First-principles data

MACE-MPA-0+D3(BJ) (machine-learned potential) run on In3GaSe4 [Cm, no. 8] finished: V/N = 29 Å³/atom
PET-OMAD-S (machine-learned potential) run on Ag2PdSn [P-6m2, no. 187] finished: V/N = 18 Å³/atom
DFT-HSE06 run on Pb4CdTe5 [Immm, no. 71] finished: V/N = 33 Å³/atom
DFT-PBEsol run on Ti2Pt3Cu3 [R32, no. 155] finished: V/N = 14 Å³/atom
DFT (LDA) run on Zr3AlO [Cmcm, no. 63] finished: V/N = 16 Å³/atom
DFT-HSE06 run on GdScO3 (gadolinium scandate) [Pnma, no. 62] finished: V/N = 12 Å³/atom; vs lab value: volume = 12.47 Å³/atom (diffraction)
DFT-r2SCAN run on Y3Ru2Ni [P4/mmm, no. 123] finished: V/N = 19 Å³/atom
rVV10 run on Hf2TiTaS2Te5Se [Pm, no. 6] finished: V/N = 27 Å³/atom
DFT-r2SCAN run on PbGeSn4S4TeSe [Cm, no. 8] finished: V/N = 28 Å³/atom
DFT-PBEsol run on Mg2Ge3O8 [C2/m] finished: V/N = 10 Å³/atom
DFT-r2SCAN run on TiCo2Al2 [I4mm] finished: V/N = 13 Å³/atom
r2SCAN0 run on Ca2LaInS4 [P2/m, no. 10] finished: V/N = 26 Å³/atom
DFT-PBEsol run on chalcopyrite AgGaS2 [I-42d] finished: V/N = 21 Å³/atom; vs lab value: volume = 21.30 Å³/atom (diffraction)
PET-MAD-S 1.6 (machine-learned potential) run on SrAgAl2Si [Imm2, no. 44] finished: V/N = 21 Å³/atom
r2SCAN+rVV10 run on RbCl2F [P4/mmm, no. 123] finished: V/N = 26 Å³/atom
PET-OMat-S (machine-learned potential) run on UV2O6 [C2/m, no. 12] finished: V/N = 12 Å³/atom
DFT (LDA) run on La2OSe2 [Cmcm, no. 63] finished: V/N = 23 Å³/atom
DFT-r2SCAN run on Cu3BiSe4 [Pmm2] finished: V/N = 23 Å³/atom
DFT-HSE06 run on IrPdNi4Ge4Si2 [I4mm, no. 107] finished: V/N = 14 Å³/atom
DFT-PBEsol run on BeAg2SnS4 [I-42m] finished: V/N = 21 Å³/atom
DFT-PBEsol run on Ga5As3Se3 [Pmm2, no. 25] finished: V/N = 24 Å³/atom
HSEsol run on MgSe (magnesium selenide) [I-43m, no. 217] finished: V/N = 32 Å³/atom
DFT-r2SCAN run on Cs2AgBiI4Br2 [I4/mmm, no. 139] finished: V/N = 42 Å³/atom
MS-B86bl run on HgSiS [Pmn2_1, no. 31] (remark: doubtful: it relaxed to a cell whose proportions differ from the given one's by over 8%) finished: V/N = 24 Å³/atom
rVV10 run on Ge4SeTe2S [Cm, no. 8] finished: V/N = 27 Å³/atom
DFT-PBEsol run on Pb2Si2GeC3 [Amm2] finished: V/N = 17 Å³/atom
r2SCAN+SOC run on La4Ru4AlGa [C2, no. 5] finished: V/N = 22 Å³/atom
DFT-r2SCAN run on Sb2InSe4Cl [P-1] finished: V/N = 27 Å³/atom
DFT-r2SCAN run on LiO3 (lithium ozonide) [Imm2, no. 44] finished: V/N = 9 Å³/atom; vs lab value: volume = 9.78 Å³/atom (diffraction)
HISS run on Ta2Mo [P4/mmm, no. 123] finished: V/N = 17 Å³/atom
DFT-r2SCAN run on K2LiRhH6 [Fm-3m] finished: V/N = 12 Å³/atom
DFT-r2SCAN run on Rb2WBr6 [Fm-3m, no. 225] finished: V/N = 32 Å³/atom; vs lab value: volume = 32.06 Å³/atom (diffraction)